crystal & symmetry & case & measured & theory & remark & result \\
\hline
HfZrO4 & I-4m2 & -0.75% biaxial strain in the (001) plane & - & GGA-PBEsol & without LO-TO splitting & highest zone-center phonon 656 cm⁻¹ \\
Sc8Zr2MgZn & I4/mmm & - & - & MACE-MPA-0 (machine-learned potential) & - & volume 23.2 Å³ per atom \\
tetragonal Ca$_{4}$In & I4/m & - & - & PET-OMAD-S (machine-learned potential) & - & formation energy -0.20 eV per atom \\
tetragonal Sc$_{2}$TiPtN & P4/mmm & - & - & PET-OMat-S (machine-learned potential) & - & volume 15.7 Å³ per atom \\
cubic Mg$_{6}$Ga$_{2}$N & Fm$\bar{3}$m & - & - & r²SCAN+D3(BJ) & - & volume 17.0 Å³ per atom \\
trigonal CdAsP & P3m1 & - & - & GGA-PBEsol & - & shear modulus (Hill average) 23.29 GPa; Young's modulus (Hill average) 62.18 GPa; Poisson's ratio (Hill average) 0.335; longitudinal speed of sound in a polycrystal 3.906 km/s; transverse speed of sound in a polycrystal 1.946 km/s; elastic Debye temperature 240.9 K \\
trigonal Mn$_{2}$OsC$_{6}$As$_{6}$ & P$\bar{3}$1m & - & - & PBEsol+DMFT & - & largest lasting moment of a d shell in the paramagnet 4.673 μB; largest instantaneous moment of a d shell 4.712 μB \\
cubic Cd$_{4}$SeO$_{3}$ & P$\bar{4}$3m & - & - & PET-OMat-S (machine-learned potential) & - & shear modulus (Hill average) 15.18 GPa; Young's modulus (Hill average) 42.65 GPa; highest zone-centre vibration of the computed cell 385.4 cm⁻¹; energy of mixing from CdSe and CdO in the F-43m structure 76.50 meV/atom; Poisson's ratio (Hill average) 0.405; longitudinal speed of sound in a polycrystal 3.946 km/s \\
monoclinic rubidium hydrogen sulfide & P2$_{1}$/m & ε$_{biax}$ = -1.5% in the (010) plane & - & r2SCAN meta-GGA & - & longest distance from S to its first shell of neighbours 1.344 Å \\
monoclinic Ta$_{2}$Se$_{3}$ & P2$_{1}$/m & ε$_{biax}$ = -2% in the (010) plane & - & PET-OMat-S (machine-learned potential) & - & lowest optical phonon at the zone centre (negative if imaginary) 73.99 cm⁻¹ \\
hexagonal Ca$_{3}$BSbO$_{3}$ & P6$_{3}$/mmc & - & - & PET-OMat-S (machine-learned potential) & - & elastic constant C44 26.25 GPa; Poisson's ratio (Hill average) 0.243; longitudinal speed of sound in a polycrystal 5.638 km/s; transverse speed of sound in a polycrystal 3.284 km/s; elastic Debye temperature 408.8 K \\
Y3PdAg2 & P4/mmm & at 1 GPa & - & PET-MAD-S 1.6 (machine-learned potential) & without LO-TO splitting & highest zone-center phonon 162 cm⁻¹ \\
Sc3CoNi2 & P4/mmm & - & - & HSE06 hybrid DFT & doubtful & volume 16.2 Å³ per atom \\
rhombohedral Zr$_{3}$S$_{2}$Se$_{4}$ & R3 & - & - & PET-OMat-S+D3(BJ) (machine-learned potential) & without LO-TO splitting & highest zone-center phonon 310 cm⁻¹ \\
rhombohedral Sc$_{2}$NS & R3m & - & - & HSE06 hybrid DFT & - & lowest optical phonon at the zone centre (negative if imaginary) 224.0 cm⁻¹ \\
Ta3Ge2Sn & P3m1 & - & - & PET-OMat-S (machine-learned potential) & - & volume 21.5 Å³ per atom \\
FrYSe2 & R-3m & -1.6% uniaxial strain along [11-20] & - & ωB97X & - & theoretical smallest direct gap 7.097 eV \\
hexagonal iron germanide & P6/mmm & uniaxial strain ε = -3.6% along [1$\bar{1}$00] & unstrained FeGe (P6/mmm): ordered moment 1.7 μB (for Fe, roughly) & rev-vdW-DF2 & - & density of states within about 0.2 eV of the Fermi level 0.831 states/eV per atom; spin polarisation near the Fermi level -53.19 %; largest spin moment on one atom 1.617 μB \\
rhombohedral BaCa$_{2}$Zn$_{3}$O$_{3}$S$_{3}$ & R3 & - & - & LC-ωPBE & - & theoretical band gap 8.88 eV \\
In3Pb & Pm-3m & - & - & BEEF-vdW & - & bulk modulus 31 GPa \\
MgZn2O3 & I4/mmm & +1.6% biaxial strain in the (001) plane & - & rigid-ion Morse (force field) & - & energy relative to the unstrained cell 4.617 meV/atom; mean in-plane stress, positive in tension 4.802 GPa \\
Zr2CO & Pmma & - & - & GGA-PBEsol & - & phonon-limited resistivity at 300 K 30.8 μΩ cm \\
tetragonal Cd$_{2}$SnSiP$_{4}$ & I$\bar{4}$ & - & - & r²SCAN+SOC & - & hole mass (harmonic mean over directions) 0.309 m_e \\
hexagonal aluminum antimonide & P6$_{3}$/mmc & - & - & HSE06 hybrid DFT & - & lowest optical phonon at the zone centre (negative if imaginary) 113.5 cm⁻¹ \\
CdHgZn2Te4 & P-42m & - & - & GGA-PBEsol & - & electron effective mass 0.04 electron masses \\
trigonal CuScSe$_{2}$ & P3m1 & - & - & PET-MAD-S 1.6 (machine-learned potential) & without LO-TO splitting & highest zone-center phonon 321 cm⁻¹ \\
orthorhombic Hf$_{5}$SnSe$_{12}$ & F222 & - & - & HSE06 hybrid DFT & - & volume 26.4 Å³ per atom \\
tetragonal strontium orthogermanate & I4/mmm & - & - & r2SCAN meta-GGA & without LO-TO splitting & highest zone-center phonon 613 cm⁻¹ \\
MoCd4 & Im-3m & on the lattice of MoIn4 & - & GGA-PBEsol & - & lowest optical phonon at the zone centre (negative if imaginary) 27.88 cm⁻¹ \\
triclinic AgMnInTe$_{3}$ & P1 & - & - & r²SCAN+rVV10 & doubtful & hole mass (harmonic mean over directions) 0.720 m_e \\
rhombohedral TiNb$_{2}$Si$_{2}$C$_{5}$ & R3m & - & - & DFT-LDA & doubtful: it includes the strain energy of another functional's geometry & formation energy 0.08 eV per atom \\
cubic La$_{4}$O & Pm$\bar{3}$m & ε$_{biax}$ = -0.8% in the (110) plane & - & PET-OMat-S (machine-learned potential) & without LO-TO splitting & highest zone-center phonon 264 cm⁻¹ \\